{"formula": "graphite (C)", "sg": "P63/mmc", "case": "+1.2% shear strain between [11-20] and [0001]", "xc": "DFT-r2SCAN", "calculated energy gap [eV]": 0.00, "measured": "unstrained C (graphite, P63/mmc): band gap = 0.0 eV (0 K)"}
{"formula": "Cs2HgPo2", "sg": "C2/m", "case": "+1.5% uniaxial strain along [001], other dimensions held", "xc": "DFT-HSE06", "calculated energy gap [eV]": 1.48}
{"formula": "Ca2Cu2In", "sg": "Immm", "xc": "rVV10", "calculated energy gap [eV]": 0.00}
{"formula": "ordered Mg0.75Cd0.25S", "sg": "P-4m2", "xc": "PBE0-1/3", "calculated energy gap [eV]": 4.95}
{"formula": "Ca2Mg4SSe5", "sg": "P-1", "xc": "DFT-HSE06", "calculated energy gap [eV]": 3.49}
{"formula": "Ti2HfCN2", "sg": "Imm2", "xc": "HSE03", "calculated energy gap [eV]": 0.00}
{"formula": "BaPt3", "sg": "R-3m", "xc": "DFT-HSE06", "calculated energy gap [eV]": 0.00}
{"formula": "AgCu5", "sg": "Pmmm", "xc": "HSEsol", "calculated energy gap [eV]": 0.00}
{"formula": "BaCu2As2", "sg": "P4/nmm", "case": "+3.6% shear strain between [001] and [100]", "xc": "rMS-RPBEl", "calculated energy gap [eV]": 0.00}
{"formula": "Rb2TlInBr4", "sg": "P2/m", "xc": "GW (G0W0 from r2SCAN)", "calculated energy gap [eV]": 4.59}
{"formula": "WZrC2", "sg": "R-3m", "xc": "HISS+SOC", "calculated energy gap [eV]": 0.00}
{"formula": "Li2SiS3", "sg": "Cmc21", "case": "at 6 GPa", "xc": "DFT-HSE06", "calculated energy gap [eV]": 4.16}
{"formula": "1T-TiSe2", "sg": "P-3m1", "xc": "HLE17", "calculated energy gap [eV]": 0.00, "measured": "band gap = 0.07 eV (1T, normal state (1x1x1), 300 K, earlier equilibrium experiments)"}
{"formula": "Tl2Ga2AlAs5", "sg": "I-4m2", "xc": "DFT-HSE06", "calculated energy gap [eV]": 0.22}
{"formula": "ordered Cd0.75Zn0.25Se0.25Te0.75", "sg": "R3m", "xc": "HISS", "calculated energy gap [eV]": 1.64}
{"formula": "Mn2FeAl", "sg": "F-43m", "xc": "MS-B86bl", "calculated energy gap [eV]": 0.00}
{"formula": "AuCd2Ga", "sg": "R3m", "case": "on the lattice of AuIn2Ga", "xc": "DFT-HSE06", "calculated energy gap [eV]": 0.00}
{"formula": "La4Ti3O12", "sg": "R-3", "case": "-1.2% biaxial strain in the (11-20) plane", "xc": "DFT-r2SCAN", "calculated energy gap [eV]": 3.35, "measured": "unstrained La4Ti3O12 (R-3): band gap = 3.9 eV (powder, diffuse reflectance)"}
{"formula": "B2 RuAl", "sg": "Pm-3m", "case": "+3% shear strain between [001] and [110]", "xc": "HSEsol", "calculated energy gap [eV]": 0.00, "measured": "unstrained RuAl (Pm-3m): band gap = 0 eV (metallic, no gap)"}
{"formula": "SrTe", "sg": "P63/mmc", "case": "+1.2% uniaxial strain along [11-20]", "xc": "evGW0@r2SCAN", "calculated energy gap [eV]": 3.24, "measured": "unstrained SrTe (Fm-3m): smallest direct gap = 3.6 eV (optical spectroscopy)"}
{"formula": "SrNiRuGe2", "sg": "I-4m2", "xc": "AM05", "calculated energy gap [eV]": 0.00}
{"formula": "CsRbNaAlH6", "sg": "F-43m", "xc": "DFT-HSE06", "calculated energy gap [eV]": 3.21}
{"formula": "Rh2ZnGe", "sg": "P4/mmm", "xc": "DFT-HSE06", "calculated energy gap [eV]": 0.00}
{"formula": "MnCoZn4", "sg": "P4/mmm", "xc": "DFT (LDA)", "calculated energy gap [eV]": 0.00}